Computed values

At the HSE06 level, Rb6Cu3MnTa2Se4S8 (space group Fddd) shows a computed electronic band gap of 0.95 eV.
Experiment gives BAs (cubic (zinc blende), F-43m) a band gap of 1.82 eV (single crystal, 300 K, UV-visible absorption). At the HSE06+D3 level, BAs (space group P6_3mc) shows a computed electronic band gap of 1.87 eV.
According to HSE06, Mg32TeSe25S6 (space group P-6m2) has a computed electronic band gap of 3.32 eV.
At the r2SCAN+rVV10 level, Fe2SnSe5 (space group P2_1/c) shows a computed electronic band gap of 0.74 eV.
At the r2SCAN level, Sr3LuInO6 (space group R-3c) shows a computed electronic band gap of 3.87 eV.
According to r2SCAN, AuCu3-type ScIn3 (space group Pm-3m) has a computed electronic band gap of 0.00 eV.
According to r2SCAN+rVV10, CsMnSe2 (space group P6_222) has a computed electronic band gap of 0.36 eV.
At the HSE06 level, KMg4P3 (space group R-3m) shows a computed electronic band gap of 1.93 eV.
According to HSE06+D3, HgMo2Te4 (space group P-3m1) has a computed electronic band gap of 0.83 eV.
At the HSE06 level, (H3O)2(N2O5)(NO3)2 (space group C2) shows a computed electronic band gap of 5.15 eV.
According to HSE06, Ag2BeSiS4 (space group I-4) has a computed electronic band gap of 3.38 eV.
Experimentally, CuP2 (P21/c) has a band gap of 1.55 eV (optical absorption edge at room temperature). According to r2SCAN+rVV10, CuP2 (space group P2_1/c) has a computed electronic band gap of 0.97 eV.
According to HSE06, Rb3BaIO6 (space group R-3c) has a computed electronic band gap of 3.55 eV.
Experiment gives SnO (P4/nmm) a band gap of 0.7 eV (indirect, approximate). According to HSE06+D3, α-SnO (space group P4/nmm) has a computed electronic band gap of 0.00 eV.
At the DD-r2SCANH with spin-orbit coupling level, PbUO4 (space group Pbcm) shows a computed electronic band gap of 3.07 eV.
At the HSE06 level, SrLaGaSnO6 (space group P2_1) shows a computed electronic band gap of 4.39 eV.